DFT results

AuGeAs2 (C2/m, no. 12), at 10 GPa by BLYP -> calculated energy band gap 0.00 eV
Hf2TiInC (P4/mmm, no. 123) by hybrid DFT (HSE06) -> calculated energy band gap 0.00 eV
LiAuCl2 (I-42d) by hybrid DFT (HSE06) -> calculated energy band gap 2.54 eV
CuIn4Sb4S (R3m, no. 160) by hybrid DFT (HSE06) -> calculated energy band gap 0.00 eV
TaWSe3Te (P3m1, no. 156) by hybrid DFT (HSE06) -> calculated energy band gap 0.00 eV
Pt3Se4Te2 (P3m1, no. 156) by HSEsol -> calculated energy band gap 0.00 eV
Co2Ni2Ga3Hg (Fmmm, no. 69) by DFT-PBEsol -> calculated energy band gap 0.00 eV
In3Ga2As4Sb (R3m, no. 160), at 1.5 GPa by hybrid DFT (HSE06) -> calculated energy band gap 0.00 eV
B1 RbCl by hybrid DFT (HSE06) -> calculated energy band gap 6.27 eV; vs lab value: band gap = 8.35 eV (NaCl structure)
Mg4Zn2In (R-3m) by DFT (r2SCAN) -> calculated energy band gap 0.00 eV
Pb2Zn2S3Te (Pm, no. 6), with the lattice vectors of Pb2Cd2S3Te by HISS -> calculated energy band gap 2.17 eV
ZnHgGe2O6 (R3) by hybrid DFT (HSE06) -> calculated energy band gap 2.46 eV
Cs3Li3As2 (R-3m, no. 166) by hybrid DFT (HSE06) -> calculated energy band gap 1.66 eV
InGa2P3 (P3m1), +1.6% biaxial strain in the (0001) plane by DFT (LDA) -> calculated energy band gap 0.85 eV
Pb3Sn3SeS5 (Cm, no. 8) by DFT (r2SCAN) -> calculated energy band gap 0.74 eV
Ti3TaIn2 (P4/mmm, no. 123), at 5 GPa by LDA (VWN) -> calculated energy band gap 0.00 eV
Pb3Hg5S6Se2 (P3m1), on the lattice of Cd3Hg5S6Se2 by hybrid DFT (HSE06) (remark: doubtful) -> calculated energy band gap 0.29 eV
CaMnBr6 (C2, no. 5) by hybrid DFT (HSE06) -> calculated energy band gap 1.01 eV
herzenbergite (SnS), at 4 GPa by r2SCAN+rVV10 -> calculated energy band gap 0.53 eV; vs lab value: SnS (orthorhombic layered, Pnma) at ambient pressure: band gap = 1.15 eV (80 K, optical absorption)
MgZn5SSe5 (Cm) by hybrid DFT (HSE06) -> calculated energy band gap 2.12 eV
Pt2PdSn (P4/mmm, no. 123) by HSE03 -> calculated energy band gap 0.00 eV
ZrPtSe2Te2 (P3m1, no. 156), +1.5% strain applied along the [11-20] axis by HSE06+D3(BJ) -> calculated energy band gap 0.00 eV
TiW3 (P4/mmm, no. 123) by hybrid DFT (HSE06) -> calculated energy band gap 0.00 eV
Mg4Bi2AsPO12 (Amm2), at 6 GPa by hybrid DFT (HSE06) -> calculated energy band gap 5.04 eV
RuCuZn (P4/nmm, no. 129) by DFT-PBEsol -> calculated energy band gap 0.00 eV
AsTeBr (P63mc, no. 186) by DD-PBE0 -> calculated energy band gap 1.15 eV
Cu2CdSnSeTe3 (Cm, no. 8), +3% strain applied along the [010] axis by hybrid DFT (HSE06) -> calculated energy band gap 0.61 eV
ZrMoSe3Te (P3m1, no. 156), at 2 GPa by PBEsol+DMFT -> calculated energy band gap 0.00 eV
Sn2S3Te (Pm, no. 6) by BEEF-vdW -> calculated energy band gap 0.00 eV
In3AlN2As2 (R3m, no. 160) by hybrid DFT (HSE06) -> calculated energy band gap 0.00 eV
CsFeF6 (R-3m, no. 166), with the lattice vectors of CsOsF6 by rSCAN -> calculated energy band gap 2.32 eV
CdI2-type SnSe2, +2% strain applied along the [0001] axis by HSE06+D3(BJ) -> calculated energy band gap 1.32 eV; vs lab value: SnSe2 (P-3m1): band gap = 1.0 eV (n-type)